Computed values

Formula	Symmetry	System	experimental value	Theory	Remark	Result
Mn2BiSbO6	Cm, monoclinic	-	-	vdW-DF	-	E_f -1.64 eV per atom
PbMn2LaO6	R32, rhombohedral	-	La0.5Pb0.5MnO3 (alloy, R-3c): saturation moment per atom 0.63 μB (dc magnetometry)	DFT-r2SCAN	-	net magnetic moment μ 0.70 μB per atom
InSc3N4	R-3m, rhombohedral	under uniaxial strain of -1.5% in the [1-100] direction	-	DFT-PBE	-	average Poisson strain 0.326 %
Sn3SeTe2	P-3m1, trigonal	-	-	PET-OMat-S (machine-learned potential)	-	cell volume per atom 31.1 Å³ per atom
MoWN2	P3m1, trigonal	under uniaxial strain of +1.5% in the [0001] direction	-	DFT-r2SCAN	-	average DOS within approximately ±0.2 eV of the Fermi level 0.640 states/eV per atom; energy difference ΔE with respect to the unstrained lattice 3.754 meV atom⁻¹; uniaxial tensile stress (negative in compression) 7.029 GPa
In2Ga2NAs3	R3m	-	-	DFT-r2SCAN	doubtful: it includes the strain energy of another functional's geometry	E_f -0.25 eV per atom
PdCoFe	Pmm2, orthorhombic	-	-	DFT-PBE	-	average DOS within approximately ±0.2 eV of the Fermi level 0.690 states/eV per atom; DOS spin polarization near E_F -60.71 %; maximum atom-resolved spin moment 2.917 μ_B
BaInH3	Pm-3m, cubic	in the LiBaH3 lattice	-	vdW-DF-cx	-	average DOS within approximately ±0.2 eV of the Fermi level 0.396 states/eV per atom
TiSiO4	Pmma	+2.25% biaxial strain in the (001) plane	-	DFT-PBE	-	longest Si–neighbour distance in the first coordination sphere 1.643 Å; (001) out-of-plane strain -3.287 %
Mo2SSe2Te	P3m1	+1.5% biaxial strain in the (0001) plane, other dimensions held	-	HSE06@PBE	-	calculated energy gap 0.81 eV
Cu2MgN2	P-3m1, trigonal	-	-	DFT-PBE	-	average DOS within approximately ±0.2 eV of the Fermi level 0.675 states/eV per atom; polycrystalline shear modulus in the Voigt-Reuss-Hill approximation 50.49 GPa; Hill Young's modulus E_H 132.8 GPa; elastic tensor component C11 209.0 GPa; elastic tensor component C12 99.31 GPa; elastic tensor component C13 88.98 GPa
AlGaPSb	Pmm2, orthorhombic	-	-	DFT-PBEsol	-	softest optical mode frequency at q = 0 (negative if unstable) 72.66 cm^-1
Al2GaScO6	R3, rhombohedral	-	-	MACE-MPA-0+D3(BJ) (machine-learned potential)	-	polycrystalline shear modulus in the Voigt-Reuss-Hill approximation 103.5 GPa; Hill Young's modulus E_H 266.4 GPa; elastic tensor component C11 384.8 GPa; elastic tensor component C12 167.2 GPa; elastic tensor component C13 119.7 GPa; elastic tensor component C33 312.3 GPa
Al5P2As3	R3m, rhombohedral	-	-	SevenNet-0 (machine-learned potential)	-	E_f -0.55 eV per atom
Co8NbTa2Ti	R3m, rhombohedral	-	-	DFT-PBEsol	-	net magnetic moment μ 0.11 μB per atom
Ag3Ni	Cmmm, orthorhombic	-	-	DFT-PBE	-	E_f 0.18 eV per atom